Calculated properties

Q: What does SCAN+rVV10 give for ReB3 in #166 (+3% (0001) biaxial strain)?
A: The electronic density of states near the Fermi level (within about 0.2 eV) is 0.336 states/eV per atom, the E_strain is 24.06 meV/atom and the average in-plane stress (tensile positive) is 13.86 GPa.

Task: estimate the r2SCAN+rVV10 result for Sn3Ge5Se8 in #8 (Cm ordering, 75% unlike pairs).
Answer: E_form -0.30 eV atom⁻¹

Task: estimate the DFT (PBEsol) result for HfZr2PdNi3P4 in #6.
Answer: atomic volume 14.8 Å^3/atom

Q: What does DFT (PBEsol) give for LaBiAl2O6 in #44?
A: The average electron effective mass is 0.35 m_e.

Task: estimate the SCAN0 result for Cd3Zn3S2Se4 in #156.
Answer: computed band-gap energy 2.84 eV

Task: estimate the PET-OMat-S (machine-learned potential) result for Sr2Au10AlGa in #115 (uniaxially strained by -3% along [001], zero transverse strain).
Answer: E_strain 9.732 meV/atom and applied uniaxial stress (σ > 0 for tension) -5.370 GPa

Q: What does hybrid DFT (HSE06) give for HfTa2Fe3 in #123 (lattice fixed to that of NbTa2Fe3)?
A: The computed band-gap energy is 0.00 eV.

Task: estimate the DFT (r2SCAN) result for K2ZnSe2 in #72 (lattice fixed to that of K2MnSe2).
Answer: average nearest-neighbour interatomic distance 2.850 Å and mean bond length between the Zn site and its 4 nearest neighbours 2.509 Å

Task: estimate the DFT (PBEsol) result for Cu2ZnGeSe4 in #31 (+0.8% (100) biaxial strain).
Answer: atomic volume 21.6 Å^3/atom
In experiments on unstrained Cu2ZnGeSe4 (I-42m), the volume is 21.73 Å³/atom (diffraction).

Q: What does mTASK give for MgB2O4 in #87?
A: The computed band-gap energy is 8.90 eV.

Task: estimate the DFT (PBEsol) result for Ba2Fe3O5 in #71.
Answer: E_form -1.70 eV atom⁻¹

Q: What does DFT (PBEsol) give for YIn2Hf3C5N in P1?
A: The E_form is -0.19 eV atom⁻¹.

Q: What does DFT (LDA) give for Ca2FeN2 in #12 (remark: not the ground state)?
A: The spin polarization P close to the Fermi level is 0.24 % and the largest atomic spin magnetic moment is 1.386 μB.

Q: What does SevenNet-l3i5 (machine-learned potential) give for ZrTi3Co2Ni2Ge4 in #6 (at 6 GPa)?
A: The atomic volume is 13.9 Å^3/atom.

Q: What does HSE06+D3 give for C14H24Si2 in #12 (at 1 GPa)?
A: The computed band-gap energy is 5.61 eV.

Q: What does DFT (r2SCAN) give for Sc3Sb2Te in C2/m (Immm order)?
A: The electronic density of states near the Fermi level (within about 0.4 eV) is 0.445 states/eV per atom.